{"compound": "Sr₂ZrRuO₆", "space_group": "P4/mbm", "system": "+1% axial strain in the [110] direction", "method": "MACE-MPA-0 (machine-learned potential)", "E_strained − E_unstrained [meV/atom]": 0.774, "stress along the uniaxial loading direction (positive for tension) [GPa]": 1.824}
{"compound": "Mo₃ReS₈", "space_group": "Pmm2", "method": "GFN1-xTB (tight binding)", "remark": "doubtful: it relaxed to a cell whose proportions differ from the given one's by over 8%; without LO-TO splitting", "highest-frequency Γ mode without LO–TO splitting [1/cm]": 402}
{"compound": "CdZn₅S₆", "space_group": "P3m1", "system": "pressurized to 0.5 GPa", "method": "PBEsol", "average volume per atom [Å³ per atom]": 20}
{"compound": "SiGe", "space_group": "P3m1", "system": "+1.2% uniaxial strain along [11-20]", "method": "Tersoff (force field)", "remark": "without LO-TO splitting", "highest-frequency Γ mode without LO–TO splitting [1/cm]": 504, "measured": "Si0.5Ge0.5 (diamond-type random alloy, Fd-3m): highest zone-centre phonon 490 cm⁻¹ (film, 300 K, Raman scattering)"}